Calculated properties

In the lab, ZrTiO4 (alloy, Pbcn) shows a formation enthalpy of -2024 kJ/mol (298 K, oxide-melt solution calorimetry). Within r²SCAN, ZrTiO4 in P-4m2 is found to have a formation energy per atom of -3.45 eV/atom.
HfCoO$_3$ in R3c was studied in MACE-MPA-0 (machine-learned potential), where its cell volume per atom equals 11.9 A^3/atom.
Within GGA-PBEsol, MgZnZr2O6 in R3 is found to have a theoretical E$_g$ of 4.33 eV.
Within GGA-PBE, NiRb$_3$Sb$_4$ in Cmcm is found to have a cell volume per atom of 40.8 A^3/atom.
Experiment gives Cr2O3 (R-3c) an ordered moment of 2.48 μB (for Cr, by spherical neutron polarimetry). corundum-type chromia was studied in GGA-PBE, where its maximum site-projected spin moment equals 2.242 Bohr magnetons.
CdAg$_3$ in Pnnm (biaxial ε$_∥$ = +1%, (100) plane) was studied in GGA-PBE, where its density of electronic states g(E) within roughly 0.2 eV on either side of the Fermi level equals 0.288 states/eV per atom, its ΔE vs. the undeformed cell equals 1.391 meV atom⁻¹ and its average in-plane normal stress (+ tensile, − compressive) equals 1.115 GPa.
When CaS (Fm-3m) is measured, the band gap is 4.41 eV. rock-salt CaS in Fm-3m was studied in r²SCAN, where its theoretical E$_g$ equals 2.81 eV.
Cu$_2$CaO$_4$ in I4$_1$/a (ε$_{biax}$ = -4.5% in the (001) plane, all other strains zero) was studied in r²SCAN, where its average nearest-neighbor distance equals 1.886 angstrom, its minimum first-shell coordination distance d$_{min}$ of Ca equals 2.346 angstrom and its d$_{max}$ from Ca to its first coordination shell equals 2.361 angstrom.